Calculated properties

Within Boltzmann equation in r2SCAN, with Sn's mass set to 5.2, Sn₂TiO₄ in P4₂/mbc (temperature: 300, mass of: Sn, mass: 5.2) is found to have a share of the lattice thermal conductivity that is tunnelling between modes at 300 K by the Boltzmann equation in r2SCAN, with one element's mass changed of 13.38 %, a share of the heat-carrying phonons' scattering that is by four-phonon collisions at 300 K by the Boltzmann equation in r2SCAN, with one element's mass changed of 18.5 %, a free path beyond which half of the heat is carried at 300 K by the Boltzmann equation in r2SCAN, with one element's mass changed of 28.0 nm, a lattice thermal conductivity along a at 300 K by the Boltzmann equation in r2SCAN, with one element's mass changed of 3.65 W/(m K), a lattice thermal conductivity along b at 300 K by the Boltzmann equation in r2SCAN, with one element's mass changed of 3.65 W/(m K) and a lattice thermal conductivity along c at 300 K by the Boltzmann equation in r2SCAN, with one element's mass changed of 8.72 W/(m K). HgCd2O3 in R-3m was studied in r2SCAN, where its net magnetic moment equals 0.0 μB/atom. Within r2SCAN, Au₃Pd₄ in R3̄m is found to have a formation energy of 0.0 eV/atom. Within r2SCAN, the (112̄) facet of Ag₄MgLi in C2/m is found to have a surface energy of 0.8 J/m2. Within Boltzmann equation in r2SCAN+rVV10, SiTe₂ in C2/c is found to have a share of the lattice thermal conductivity that is tunnelling between modes at 300 K by the Boltzmann equation in r2SCAN of 11.21 %, a ratio of the best direction's lattice thermal conductivity to the worst's at 300 K by the Boltzmann equation in r2SCAN of 1.44, a lattice thermal conductivity in its worst direction at 300 K by the Boltzmann equation in r2SCAN of 0.92 W/(m K), a mean width of the phonons, as a share of their frequency, at 300 K by the Boltzmann equation in r2SCAN of 1.56 % and a mean lattice thermal conductivity at 300 K by the Boltzmann equation in r2SCAN of 1.06 W/(m K). Within r2SCAN, PdFe₂ in Fd3̄m is found to have a volume of 13 Å³/atom. HfCa₆S₈ in Fm3̄m was studied in Boltzmann equation in r2SCAN, where its share of the lattice thermal conductivity that is tunnelling between modes at 300 K by the Boltzmann equation in r2SCAN equals 6.39 %, its ratio of the best direction's lattice thermal conductivity to the worst's at 300 K by the Boltzmann equation in r2SCAN equals 1.00, its lattice thermal conductivity in its worst direction at 300 K by the Boltzmann equation in r2SCAN equals 5.45 W/(m K), its mean width of the phonons, as a share of their frequency, at 300 K by the Boltzmann equation in r2SCAN equals 0.97 % and its mean lattice thermal conductivity in r2SCAN at 300 K equals 5.4 W/(m K). Zn₅RuTm₆ in Cmmm was studied in r2SCAN with the coupling to phonons, where its Sommerfeld coefficient γ in r2SCAN equals 19.66 mJ/(mol K²). PdCaSr₃ in Cm was studied in r2SCAN, where its net magnetic moment equals 0.0 μB/atom. Co₆Y₁₂Li in Im3̄ was studied in r2SCAN, where its ratio of the second-greatest to the greatest of the three principal plasma energies equals 1, its share of sunlight that a flat surface absorbs equals 43 %, its transmittance of daylight through a film 200 nm thick equals 0.00 %, its plasmonic quality −ε1/ε2 at 555 nm equals 0.09, its reflectance at 555 nm equals 53 % and its contrast of the reflectance between polarisations at 555 nm equals 0 points. FeBa₂TlO₅ in Cmc2₁ was studied in r2SCAN+U, where its computed band gap equals 1.8 eV. Al₅Pd₂Sr in P4mm was studied in r2SCAN, where its formation energy equals -0.6 eV/atom. Within r2SCAN, of the electrons alone, at long wavelengths, scheelite-type ReAgO₄ is found to have a birefringence of 0.006 and a refractive index of 2.069. Within r2SCANh, chalcopyrite AlAgSe₂ is found to have a computed band gap of 2.4 eV. Measurements on it find a band gap of 2.5 eV. Within r2SCAN, Al₅RuMn₄ in P4/m is found to have a shear modulus of 75 GPa and a Young's modulus of 184 GPa. Within r2SCAN, the (105) facet of AuHgCuSiS₄ in I4̄ (remark: perhaps lowered by a distortion) is found to have a surface energy of 0.3 J/m2.